First-principles data

ordered Zr0.5Ti0.5SnTe4 in P2/m, #10, +1.6% biaxial (100) strain at constant perpendicular cell length by DFT-LDA => calculated bandgap energy 0.0 eV
westerveldite (FeAs), -3% (001) biaxial strain by GGA-PBEsol => calculated bandgap energy 0.0 eV; vs experiment: unstrained FeAs (Pnma): band gap = 0 eV (metallic, no gap)
CaZnF4 in Cmmm by PBE0 => calculated bandgap energy 8.1 eV
Au6InSn in P4/mmm, #123 by GGA-PBE => calculated bandgap energy 0.0 eV
AlNbO4 in P21/c, #14, 6 GPa by HSE06@PBE => calculated bandgap energy 3.6 eV
Ag3Bi2SbS6 in P-3m1, #164 by r2SCAN meta-GGA => calculated bandgap energy 0.4 eV
MgZnO2 in R3m by WC => calculated bandgap energy 1.6 eV; vs experiment: Mg0.5Zn0.5O (alloy): band gap = 4.5 eV (film)
anatase-type ZrO2 in I41/amd by GW (G0W0 from PBE) => calculated bandgap energy 5.7 eV; vs experiment: ZrO2 (phase not stated): band gap = 5.8 eV (indirect)
cubic perovskite RbCdF3 by PBE+U => calculated bandgap energy 3.2 eV
Sn2GeSiO8 in Cmm2 by rSCAN => calculated bandgap energy 2.2 eV
rock-salt InSe in Fm-3m, #225 by r2SCAN meta-GGA => calculated bandgap energy 0.0 eV; vs experiment: InSe (phase not stated): band gap = 1.2 eV
GeSi2O6 in C222, #21, +1.2% (001) biaxial strain by GGA-PBEsol => calculated bandgap energy 4.5 eV
Bi3Se4 in R-3m, #166, ε_[11-20] = +0.8%, uniaxial by revPBE+D3(BJ) => calculated bandgap energy 0.0 eV
KScZr2O6 in Amm2, #38 by revPBE => calculated bandgap energy 3.4 eV
YAl2 in Fd-3m, -0.5% biaxial strain in the (001) plane by PW91 => calculated bandgap energy 0.0 eV; vs experiment: unstrained YAl2 (Fd-3m): band gap = 0 eV (a metal, no gap)
CuGaBr4, ultrathin sheet, biaxial in-plane strain ε = +4% by GGA-PBEsol => calculated bandgap energy 0.5 eV
alpha-CsCl by optB88-vdW => calculated bandgap energy 5.2 eV; vs experiment: band gap = 8.3 eV (CsCl type, mostly low-temperature values)
Ge2SbAsTe5 in P3m1, #156, -0.75% (0001) biaxial strain by HSE06@PBE (remark: doubtful: the step to a band edge, which was taken from another method's bands, may not hold here) => calculated bandgap energy 0.3 eV
quartz (SiO2) in P3221, #154 by r2SCAN meta-GGA => calculated bandgap energy 6.6 eV; vs experiment: band gap = 9.0 eV (quartz, approximate)
ordered TiS1.5Se0.5, ultrathin sheet by r2SCAN meta-GGA (remark: doubtful: the gap is so narrow that the bands may be crossed or inverted) => calculated bandgap energy 0.1 eV
WVSe2Te2 in P-6m2, spins ferromagnetic by r2SCAN meta-GGA => calculated bandgap energy 0.0 eV
CaTiO3 in R3m, #160 by GW (G0W0 from PBE) => calculated bandgap energy 4.0 eV; vs experiment: CaTiO3 (Pnma): band gap = 3.4 eV (n-type)
HfSnO4 in P2/c, #13, -2.4% (010) biaxial strain by HSE06@PBE => calculated bandgap energy 5.0 eV
Fe2PtPd in Cmcm by GGA-PBE => calculated bandgap energy 0.0 eV